[MACE-MPA-0 (machine-learned potential)] orthorhombic SnSi2CGe2 (#44), (100) facet, 7.2 Å thick film: γ_surf = 0.79 J/m2
[DFT-LDA] monoclinic Ta2PdS6 (#12), Sb_S (site 1 of 3), substituted fraction x = 1/18 (remark: doubtful: it includes the strain energy of another functional's geometry): substitutional energy = 2.22 eV
[PBE+D3] rhombohedral GaAlO3 (#161), (11-20) facet, 7.4 Å thick film: IP = 6.99 eV
[AM05] tetragonal KInTe2 (#140), (101) facet, 11.3 Å thick film: computed band gap Eg = 1.27 eV
[r2SCAN meta-GGA] RhCo (C2/m), (001) surface, 3.9 Å film: vacuum work function = 4.70 eV
[MACE-MPA-0 (machine-learned potential)] tetragonal CuO (#131): V/N = 11.2 A^3/atom; vs observed: CuO (C2/c): volume 10.13 Å³/atom (diffraction)
[GGA-PBEsol] monoclinic Fe3Pt2Pd3Ni4 (#10), Cu_Ni (next to 4 Fe, 2 Ni, 3 Pd and 3 Pt), 25% Cu-doped: lattice parameter a = 5.263 Å, b lattice parameter = 3.688 Å, c = 8.259 Å, average distance from the dopant site to its 12 nearest neighbors = 2.625 Å, change in average atomic volume = 0.606 %
[r2SCAN meta-GGA] orthorhombic NbPS (#71), (001) facet, 12.0 Å thick film: vacuum work function = 5.16 eV
[PBE+D3] Al4PSbAs2 (Cm): E_f = -0.40 eV atom⁻¹
[GGA-PBE] monoclinic InGa2AlO6 (#8), Cd_Ga (site 1 of 2), substituted fraction x = 1/6: computed largest energy gap near the Fermi level = 1.999 eV, computed electronic gap between occupied and empty levels = 0.000 eV
[GGA-PBEsol] monoclinic Mg6Zn6S5ClSe6 (#8), distant pair (remark: doubtful: it includes the strain energy of another functional's geometry): pair association energy (negative favors association) = 0.119 eV
[GGA-PBE] rhombohedral ZnSiAsBi (#160), P_As, substituted fraction x = 1/7: density of electronic states g(E) within roughly 0.4 eV on either side of the Fermi level = 0.075 states/eV per atom
[PBE+D3(BJ)] orthorhombic MoReS4 (#51), freestanding sheet, number of layers: 2: average nearest-neighbour interatomic distance = 2.389 Å, vertical height h between the lowest and highest atoms = 9.346 Å, average layer-to-layer distance = 6.050 Å
[r2SCAN meta-GGA] SrAgAs (P63/mmc), neutral F interstitial, 24-atom cell, from the pure elements: formation energy E_f = -3.73 eV
[GGA-PBEsol] rhombohedral Ga2Al2AsSb3 (#160): V/N = 27.2 A^3/atom
[PBE+D3(BJ)] trigonal Al4TeSe2S (#156), Bi_Se (site 2 of 2), substituted fraction x = 1/8 (remark: doubtful: the moment doesn't fit the electron count, so bands are partly filled on this k-mesh): cell spin magnetic moment = 0.542 μ_B, highest spin magnetic moment among all atomic sites = 0.121 μ_B